{"formula": "rhombohedral lithium hexachloroniobate", "sg": "R-3", "case": "uniaxial strain ε = -1.6% along [0001]", "xc": "PBEsol", "a-axis length [Å]": 6.184, "lattice constant c [Å]": 16.47, "mass per unit volume [g/cm³]": 2.854, "mean distance to the closest neighbouring atom [Å]": 2.375, "smallest first-neighbour distance of niobium [Å]": 2.351, "maximum first-shell bond length around niobium [Å]": 2.351}
{"formula": "NaCl-type strontium telluride", "xc": "HSE03", "calculated VBM–CBM gap [eV]": 2.22, "lab value": "smallest direct gap = 3.6 eV (optical spectroscopy)"}
{"formula": "NiPdRh4S8", "sg": "F-43m", "case": "+2.4% biaxial strain in the (001) plane, other dimensions held", "xc": "PET-OMat-S (machine-learned potential)", "strain energy [meV/atom]": 14.41, "mean biaxial stress (tension positive) [GPa]": 5.427}
{"formula": "tetragonal chromium manganese sulfide (CrMnS2)", "sg": "P4/mmm", "xc": "r²SCAN", "N(E) within ~0.2 eV of E_F [states/eV per atom]": 0.289, "avg. Fermi velocity v_F [10⁵ m/s]": 5.289, "electron spin polarization in an energy window around E_F [%]": 67.24, "highest spin magnetic moment among all atomic sites [μB]": 4.480}